Calculated properties

LDA+SOC predicts that MgIrGe (space group P4/nmm) has a DOS near EF (about ±0.2 eV) of 0.427 states/eV per atom. mBEEF predicts that a (001) slab of AgCu₃ (space group Imma) (7.4 Å thick film) (remark: doubtful) has a work function Φ of 4.31 eV. GFN1-xTB (tight binding) gives MoWS₂Se₂ (space group P2/m) (remark: doubtful) an electron effective mass of 1.09 m0. N12 predicts that a Li_As center in luzonite Cu₃AsS₄ (1/4 substitution) has a DOS near EF (about ±0.4 eV) of 0.512 states/eV per atom. DFT-LDA predicts that a (112̄0) slab of BeCdHgS₃ (space group P3m1) (3.9 Å thick film) (remark: doubtful: it includes the strain energy of another functional's geometry) has a surface energy of 0.27 J/m². HSE predicts that a V_Ge (q = 0) center (site 3 of 6) in Ge₆STe₅ (space group Pm) (24 atoms per supercell) (remark: doubtful: the k-mesh, or the interpolation on it, may be too coarse) has a calculated largest spacing between adjacent energy levels near the Fermi level of 0.404 eV. r²SCAN predicts that a (101̄0) slab of MgSc₄PtCu₂ (space group R3̄m) (5.4 Å thick film) has a work function Φ of 3.35 eV. r²SCAN gives a (110) slab of Co₂ZnGe (space group P4/mmm) (4.0 Å thick film) a magnetic moment of 0.77 μ_B/atom. DFT-LDA predicts that S substituting for P (next to 1 Al and 3 In) in In2Al5P3Sb4 (space group R3m) (16.7% S) has a calculated E_LUMO − E_HOMO of 0.000 eV. vdW-DF3-opt2 predicts that LaSc₅Al₄ (space group P4/mmm) (remark: doubtful: it includes the strain energy of another functional's geometry) has an enthalpy of formation of -0.37 eV per atom. HISS gives Fe₂Sc₄Si₃Ge (space group Cm) (remark: doubtful: it includes the strain energy of another functional's geometry) a mixing energy relative to FeSc₂Si₂ and FeSc₂Ge₂ in the Immm structure of 84.93 meV atom⁻¹. r²SCAN gives a Hᵢ (q = 0) center in WPd₄ (space group R3̄m) (35 atoms per supercell) a DOS near EF (about ±0.4 eV) of 0.993 states/eV per atom. r²SCAN gives Ga₂AlPAs₂ (space group P3m1) a length of lattice vector a of 3.960 Å and a unit cell dimension c of 19.40 Å. r²SCAN predicts that a V_Sn (q = 0) center in HfSnO₄ (space group I4̄m2) (30 atoms per supercell) has a total spin magnetic moment of the cell of 4 Bohr magnetons and a maximum site-projected spin moment of 0.645 Bohr magnetons. HISS predicts that a (100) slab of In₂GaAlTe₄ (space group C2) (10.5 Å thick film) (remark: doubtful: the cells may differ in a second way, such as a distortion that only some of them made, so their differences needn't come from the stated change) has a conduction band minimum below the vacuum level of 4.84 eV. vdW-DF-C09 predicts that CdSn₇O₈ (space group Pmm2) has a DOS near EF (about ±0.4 eV) of 0.113 states/eV per atom. rev-vdW-DF2 gives a Nᵢ (q = 0) center in Ba₃Pd₄Au₄ (space group I4̄2m) (33 atoms per supercell) (remark: doubtful: the average over energy may be far from the value at the Fermi level itself, and can even change the other way) a DOS near EF (about ±0.4 eV) of 0.281 states/eV per atom. BEEF-vdW gives Fe (space group R3̄m) an average volume per atom of 10.3 Å³/atom. In the lab, Fe (Im-3m) shows a volume of 11.77 Å³/atom (300 K, diffraction). MACE-MPA-0 (machine-learned potential) predicts that NiRh₇Pd₂ (space group C2) has a Voigt–Reuss–Hill shear modulus of 106.7 GPa, a Hill-averaged Young's modulus of 278.1 GPa, a Γ-point frequency of the computational cell's topmost phonon branch of 222.5 cm⁻¹, a mixing energy relative to Rh₄Pd and Ni₄Pd in the Immm structure of 11.12 meV atom⁻¹, a VRH Poisson's ratio of 0.303 and a polycrystalline longitudinal sound velocity of 5.694 km/s. HSE predicts that Si substituting for S in orthorhombic GeS (space group Pnma) (6.25% Si) (remark: doubtful) has a calculated largest spacing between adjacent energy levels near the Fermi level of 0.662 eV. Experimentally, undoped GeS (Pnma) has a band gap of 1.7 eV (approximate value). GGA-PBEsol predicts that a (010) film of BeZnSe2 (about 8 Å thick ({110} on the underlying cubic axes)) has a length of lattice vector a of 3.793 Å, a cell parameter along the b axis of 5.379 Å, an average nearest-neighbor distance ⟨dNN⟩ of 2.262 Å and a thickness d from the bottommost to the topmost atom of 5.909 Å. GGA-PBEsol predicts that a (111) surface slab of V (roughly 8 Å in thickness, outermost V sites occupied by Ti) has a magnetic moment of 0.17 μ_B/atom. BEEF-vdW gives a Bi_Mo center (site 2 of 2) in ZrMo₂ReS₈ (space group Pmm2) (1/4 substitution) (remark: doubtful: it includes the strain energy of another functional's geometry) a substitution energy E_sub of 3.93 eV. MS0 gives Pb₁₀TeSSe₈ (space group P1̄) (remark: doubtful) a reciprocal of the direction-averaged inverse hole effective mass of 0.118 m0. MACE-MPA-0 (machine-learned potential) predicts that Li₇Mg₅Ni₄Ag₂ (space group Cm) has a Γ-point frequency of the computational cell's topmost phonon branch of 396.4 cm⁻¹ and a mixing energy relative to Mg₆Ni₂Ag and Li₆Ni₂Ag in the P3̄m1 structure of -17.86 meV atom⁻¹. SCAN predicts that Cu₆ZnO₈ (space group Fm3̄m) has a calculated band gap of 0.00 eV. GGA-PBEsol gives LaFe₃B₄O₁₂ (space group R32) (remark: not the ground state) a maximum site-projected spin moment of 3.942 Bohr magnetons. GLLB-SC gives low-cristobalite AlPO4 (space group C2221) a calculated direct gap Eg,dir of 10.04 eV. rev-vdW-DF2 predicts that SnHgS₂ (space group P3̄m1) has an enthalpy of formation of -0.33 eV per atom. r²SCAN gives a Bᵢ (q = 0) center in CaY₆Se₈ (space group Fm3̄m) (60 atoms per supercell) a greatest distance moved by any host atom of 1.365 Å. r²SCAN gives FeRuCo₆Ni₆ (space group Amm2) a magnetic moment of 1.39 μ_B/atom. HSE predicts that TiRhSi (space group Pnma) has a DOS near EF (about ±0.4 eV) of 0.557 states/eV per atom.